First-principles data

ordered In₀.₅Ga₀.₅Se (space group P6₃mc, no. 186) was studied in rSCAN (remark: doubtful: it includes the strain energy of another functional's geometry), where its ΔE_f equals -0.64 eV atom⁻¹.

Ge₃N₈Si₂Sn (space group Pm, no. 6) was studied in PET-MAD-S 1.6 (machine-learned potential), where its ΔE_f equals -0.42 eV atom⁻¹.

Within SevenNet-l3i5 (machine-learned potential), COZr₂ (space group P4/mmm, no. 123) is found to have a ΔE_f of -1.66 eV atom⁻¹.

Within MACE-MPA-0 (machine-learned potential), Br₃CaMgPSn (space group Pmmm, no. 47) is found to have a ΔE_f of -1.14 eV atom⁻¹.

AgCu₅Sn₂ (space group Pmm2, no. 25) was studied in SevenNet-0 (machine-learned potential), where its ΔE_f equals 0.01 eV atom⁻¹.

AuCuSn2 (space group Imm2) was studied in PET-OMat-S (machine-learned potential), where its ΔE_f equals -0.12 eV atom⁻¹.

Within PBE, Ba₂CuO₃ (space group Immm, no. 71) is found to have a ΔE_f of -2.07 eV atom⁻¹.

Within MACE-MPA-0 (machine-learned potential), an atomically thin sheet of GeSn₂Te₆ is found to have a ΔE_f of -0.05 eV atom⁻¹.

Al₃As₂InPSb (space group Amm2, no. 38) was studied in r2SCAN, where its ΔE_f equals -0.15 eV atom⁻¹.

Within PBE+D3, BaCl₂F₂Sr (space group Imma, no. 74) is found to have a ΔE_f of -3.34 eV atom⁻¹.

Within LDA, ordered W₀.₅Mo₀.₅N (space group Pmm2, no. 25) (remark: doubtful: it includes the strain energy of another functional's geometry) is found to have a ΔE_f of -0.85 eV atom⁻¹.

Within SevenNet-0 (machine-learned potential), Hf₂O₈SnZr (space group I-42m, no. 121) is found to have a ΔE_f of -2.99 eV atom⁻¹.

V2Pt5NiSi8 (space group Pm) was studied in revTPSS (remark: doubtful: it includes the strain energy of another functional's geometry), where its ΔE_f equals -0.57 eV atom⁻¹.

Within PET-MAD-S 1.6 (machine-learned potential), Hf₂N₂Ti (space group P2/m, no. 10) is found to have a ΔE_f of -1.59 eV atom⁻¹.

Within rev-vdW-DF2, MoSTe₃W (space group Pmc2₁, no. 26) is found to have a ΔE_f of -0.34 eV atom⁻¹.

La2ScInO6 (space group P21/c) was studied in r2SCAN+rVV10 (remark: doubtful: it includes the strain energy of another functional's geometry), where its ΔE_f equals -3.39 eV atom⁻¹.

Within PBE+D3(BJ), an atomically thin sheet of S₂Se₂SnTi (space group Pm, no. 6) (1 layer) is found to have a ΔE_f of -0.70 eV atom⁻¹.

Within PBEsol, LiNa₂Te₃ (space group Cmcm, no. 63) is found to have a ΔE_f of -0.68 eV atom⁻¹.

Al₃AsInP₃ (space group Amm2, no. 38) was studied in PBE+D3 (remark: doubtful: it includes the strain energy of another functional's geometry), where its ΔE_f equals -0.48 eV atom⁻¹.

SrSiN2 (space group Cmce) was studied in PBEsol, where its ΔE_f equals -1.33 eV atom⁻¹.

TiSnSSe3 (space group Pm) was studied in PET-OMAD-S (machine-learned potential) (remark: doubtful: it includes the strain energy of another functional's geometry), where its ΔE_f equals -0.72 eV atom⁻¹.

Within PET-OMAD-S (machine-learned potential), Al₈As₅Bi₂Sb (space group I-42m, no. 121) is found to have a ΔE_f of -0.22 eV atom⁻¹.

hexagonal Mg₂Ni (space group P6₂22, no. 180) was studied in PBE (remark: doubtful: it includes the strain energy of another functional's geometry), where its ΔE_f equals -0.08 eV atom⁻¹. In experiments on it, the formation enthalpy is -36.3 kJ/mol (calorimetry).

O₂Ti (space group P3₁21, no. 152) was studied in PBE, where its ΔE_f equals -3.01 eV atom⁻¹. When O2Ti (phase not stated) is measured, the formation enthalpy is -944.7 kJ/mol, or -3.264 eV/atom (298 K).

O₃Sc₂ (space group C2/m, no. 12) was studied in r2SCAN, where its ΔE_f equals -3.79 eV atom⁻¹. In the lab, O3Sc2 (Ia-3) shows a formation enthalpy of -455.4 kcal/mol (298 K).

AlBr₄Cl₂Sc (space group P-1, no. 2) was studied in MS2 (remark: doubtful: it includes the strain energy of another functional's geometry), where its ΔE_f equals -1.60 eV atom⁻¹.

Within MACE-MPA-0 (machine-learned potential), Al₂CoCuRu₂ (space group Cmmm, no. 65) is found to have a ΔE_f of -0.30 eV atom⁻¹.

Bi₂Br₃GaLa (space group P4/mmm, no. 123) was studied in r2SCAN, where its ΔE_f equals -0.75 eV atom⁻¹.

Within LDA, Bi₃S₆Sb (space group Cm, no. 8) (remark: doubtful: it includes the strain energy of another functional's geometry) is found to have a ΔE_f of -0.36 eV atom⁻¹.

Ge₂PtZr (space group Pmn2₁, no. 31) was studied in PBEsol, where its ΔE_f equals -0.63 eV atom⁻¹.

orthorhombic PtSi (space group Pnma, no. 62) was studied in LDA (remark: doubtful: it includes the strain energy of another functional's geometry), where its ΔE_f equals -0.72 eV atom⁻¹. Experimentally, it has a formation enthalpy of -120 kJ/mol (298.15 K).

Within MACE-MPA-0 (machine-learned potential), Al₂As₂Cs₂O₇ (space group Imm2, no. 44) is found to have a ΔE_f of -2.27 eV atom⁻¹.